When SrLaGaO<sub>4</sub> (I4mm) (uniaxial [110] strain of +2%) is calculated with WC, the reciprocal of the direction-averaged inverse hole effective mass is 2.268 m₀, the ΔE vs. the undeformed cell is 3.060 meV per atom and the uniaxial stress σ (positive in tension) is 3.635 GPa. Experiment gives MgIn2O4 (Fd-3m) a = 8.81 Å (spinel). When spinel MgIn<sub>2</sub>O<sub>4</sub> (Fd-3m) is calculated with GGA-PBEsol, the unit-cell edge length a is 8.953 Å, the calculated density is 5.885 g/cc, the average nearest-neighbour interatomic distance is 2.074 Å, the minimum distance from In to its nearest neighbors is 2.187 Å and the longest In bond length in the first coordination shell is 2.187 Å. When ScInN2 (Cmmm) is calculated with rev-vdW-DF2 (remark: doubtful), the reciprocal of the direction-averaged inverse hole effective mass is 0.741 m₀. We ran GGA-PBE on Ba<sub>2</sub>ZrTiO<sub>6</sub> (Pmm2) ((001) plane strained biaxially by -2.25%) and found that its longest O bond length in the first coordination shell is 2.291 Å and its out-of-plane strain normal to (001) is 2.780 %. We ran RPBE+D3 on In<sub>5</sub>AlAs<sub>6</sub> (P3m1) (with the lattice vectors of In<sub>5</sub>AlP<sub>6</sub>) and found that its calculated band gap is 0.43 eV. We ran PET-MAD-S 1.6 (machine-learned potential) on a two-dimensional (2D) nanosheet of Zr<sub>2</sub>S<sub>3</sub>Se and found that its average in-plane Young's modulus of the sheet is 65.13 N/m. In experiments on ZrN (Fm-3m), the density is 7.32 g/cm³ (fcc) and a = 4.61 Å (rock salt). We ran GGA-PBEsol on cubic ZrN and found that its calculated density is 7.449 g/cc and its unit-cell edge length a is 4.544 Å. When NbAg (R-3m) is calculated with PET-OMAD-S (machine-learned potential), the mean atomic volume is 17.0 A^3/atom. When AlB<sub>3</sub>N<sub>4</sub> (P-43m) is calculated with GW (G₀W₀@PBE), the calculated lowest direct band-gap energy E<sub>dir</sub> is 5.121 eV. We ran PET-OMat-S (machine-learned potential) on PbCdTe<sub>2</sub> (P3m1) and found that its elastic stiffness constant C<sub>11</sub> is 33.80 GPa, its elastic stiffness constant C<sub>12</sub> is 18.84 GPa, its elastic stiffness constant C<sub>13</sub> is 20.41 GPa, its elastic stiffness constant C<sub>33</sub> is 40.25 GPa and its elastic stiffness constant C<sub>44</sub> is -3.63 GPa. We ran DFT-LDA on Pb<sub>2</sub>PdHgO<sub>4</sub> (P4/mmm) (remark: doubtful: it relaxed to a cell whose proportions differ from the given one's by over 8%) and found that its mean atomic volume is 16.4 A^3/atom. When Ta<sub>2</sub>VTiSi<sub>4</sub> (Pmm2) is calculated with r²SCAN, the longest V bond length in the first coordination shell is 3.060 Å. In the lab, unstrained SiO2 (β-quartz, P6222) shows a = 4.999, c = 5.459 Å and a density of 2.53 g/cm³ (high-temperature form). We ran GGA-PBE on high quartz (SiO<sub>2</sub>) ((11-20) plane strained biaxially by +0.8%) and found that its unit-cell edge length a is 5.128 Å, its c-axis length is 5.633 Å, its calculated density is 2.353 g/cc, its average nearest-neighbour interatomic distance is 1.626 Å, its minimum distance from Si to its nearest neighbors is 1.624 Å and its longest Si bond length in the first coordination shell is 1.627 Å. When Hf<sub>3</sub>TiO<sub>8</sub> (Amm2) (with the lattice vectors of Hf<sub>3</sub>ZrO<sub>8</sub>) is calculated with LDA+U, the calculated lowest direct band-gap energy E<sub>dir</sub> is 3.068 eV. When Ag<sub>4</sub>CuAuIn<sub>2</sub> (Pmm2) is calculated with r²SCAN, the D(E) averaged from about 0.2 eV below to about 0.2 eV above E<sub>F</sub> is 0.298 states/eV per atom. In the lab, unstrained Sn2F3I (Cmcm) shows a volume of 22.97 Å³/atom (diffraction). When Sn2F3I (Cmcm) (+1% uniaxial strain along [100]) is calculated with PET-MAD-S 1.6 (machine-learned potential), the mean atomic volume is 23.0 A^3/atom.